ZrNbVWO$_{10}$ [P2] | r²SCAN+rVV10 | volume per atom 13.5 A^3/atom
LiNdTe$_{5}$Se [Pmmn] | vdW-DF3-opt2 | volume per atom 29.3 A^3/atom
Fe3Ni [Cmmm] | r2SCAN meta-GGA | volume per atom 11.5 A^3/atom
AlB2-type BaGa$_{2}$ | r²SCAN+rVV10 | volume per atom 28.4 A^3/atom
Si$_{5}$As$_{3}$H$_{3}$ [P6$_{3}$] | r2SCAN meta-GGA | volume per atom 22.6 A^3/atom
SrLaC$_{4}$ [I4$_{1}$/amd] | revTPSS | volume per atom 17.6 A^3/atom
SrRhAl$_{4}$Si$_{2}$ [P4/mmm] | r2SCAN meta-GGA | volume per atom 18.4 A^3/atom
Nb$_{4}$CoSi [P4/mcc] | r2SCAN meta-GGA | volume per atom 15.9 A^3/atom
La$_{2}$Gd$_{2}$Cu$_{2}$ZrTiO$_{12}$ [P2$_{1}$] | r²SCAN+U | volume per atom 12.5 A^3/atom
Sc2Tc3Ru [P63/mmc] | r2SCAN meta-GGA | volume per atom 16.6 A^3/atom
LuVNi2SnGe [P-4m2] | HSE06 hybrid DFT | volume per atom 17.6 A^3/atom
ZrTa$_{2}$B$_{6}$ [P6/mmm] | r2SCAN meta-GGA | volume per atom 9.5 A^3/atom
TeS$_{2}$O$_{8}$ [P-1] | r²SCAN+rVV10 | volume per atom 13.0 A^3/atom
YRh$_{3}$Ga$_{2}$ [Imma] | r2SCAN meta-GGA | volume per atom 16.8 A^3/atom
Ga$_{2}$AlAs$_{3}$ [Imm2] | HSEsol | volume per atom 22.4 A^3/atom
Sc$_{2}$O$_{3}$ [R-3c] | HSE06 hybrid DFT | volume per atom 11.6 A^3/atom; vs observed: Sc2O3 (Ia-3): volume = 11.96 Å³/atom (diffraction)
CaPb$_{5}$ [Cmmm] | r2SCAN meta-GGA | volume per atom 30.4 A^3/atom
SbOCl [R-3] | r²SCAN+rVV10 | volume per atom 23.9 A^3/atom; vs observed: SbOCl (P21/c): volume = 22.66 Å³/atom (diffraction)
AlNOF$_{4}$ [P2$_{1}$] | r²SCAN+rVV10 | volume per atom 11.1 A^3/atom
Ta$_{2}$WRe [Cmmm] | r2SCAN meta-GGA | volume per atom 16.4 A^3/atom
W$_{2}$IrB$_{2}$ [Pnnm] | r2SCAN meta-GGA | volume per atom 11.2 A^3/atom
WO3 [P21/c] | r²SCAN+U | volume per atom 13.4 A^3/atom; vs observed: WO3 (P4/nmm): volume = 13.83 Å³/atom (diffraction)
BiSnSbO$_{6}$ [P312] | r2SCAN meta-GGA | volume per atom 13.7 A^3/atom
NaZnAlS3 [Pmn21] | r2SCAN meta-GGA | volume per atom 21.0 A^3/atom